{"formula": "B1 HfN", "xc": "revPBE", "bulk modulus [GPa]": 255, "measured": "bulk modulus = 260 GPa"}
{"formula": "Cr2GeC MAX phase", "xc": "HSEsol", "rigidity modulus μ of the isotropic aggregate [GPa]": 102, "Young's modulus (isotropic average) [GPa]": 248, "polycrystalline Poisson's ratio ν": 0.221, "elastic tensor component C11 [GPa]": 298, "elastic tensor component C12 [GPa]": 116, "elastic tensor component C13 [GPa]": 67.0, "measured": "shear modulus = 80 GPa (ultrasound), Young's modulus = 200 GPa (polycrystal), Poisson's ratio = 0.29 (211 MAX phase)"}
{"formula": "NdAlGe", "sg": "I4_1md", "xc": "rev-vdW-DF2", "enthalpy of formation [eV atom⁻¹]": -0.72}
{"formula": "D022 TiAl3", "sg": "I4/mmm", "xc": "DFT (r2SCAN)", "enthalpy of formation [eV atom⁻¹]": -0.43, "measured": "formation enthalpy = -142.3 kJ/mol, or -0.3687 eV/atom (γ)"}
{"formula": "pyrite-type OsS2", "sg": "Pa-3", "xc": "r²SCANh", "theoretical direct band gap [eV]": 1.22}
{"formula": "Nd3Ni13B2", "sg": "P6/mmm", "xc": "hybrid DFT (HSE06)", "volume [Å³ per atom]": 13.2, "measured": "volume = 13.14 Å³/atom (diffraction)"}
{"formula": "orthorhombic CaCl2", "sg": "Pnnm", "xc": "hybrid DFT (HSE06)", "theoretical direct band gap [eV]": 6.85, "measured": "band gap = 10.5 eV (single crystal, XPS and quantum yield)"}
{"formula": "monoclinic Li2ZrO3", "sg": "C2/c", "xc": "MS2", "volume [Å³ per atom]": 10.0}
{"formula": "CeRhIn5", "sg": "P4/mmm", "xc": "PBE0", "spin magnetic moment of Ce [μ_B]": 0.99, "measured": "ordered moment = 0.54 μB (tetragonal HoCoGa5-type, single crystal, for Ce, 1.5 K, unpolarized single-crystal neutron diffraction)"}
{"formula": "H-phase Ti2AlN", "xc": "DFT (LDA)", "enthalpy of formation [eV atom⁻¹]": -1.40}
{"formula": "Cd2SiO4", "sg": "Fddd", "xc": "revPBE+D3", "bulk modulus [GPa]": 116, "measured": "bulk modulus = 119.5 GPa (by diffraction, on a single crystal)"}
{"formula": "chalcopyrite MgSiP2", "case": "on the r2SCAN structure", "xc": "hybrid DFT (HSE06)", "theoretical band gap Eg [eV]": 2.01, "measured": "band gap = 2.03 eV (chalcopyrite, 298 K, pseudodirect, E perpendicular to c, photoconductivity)"}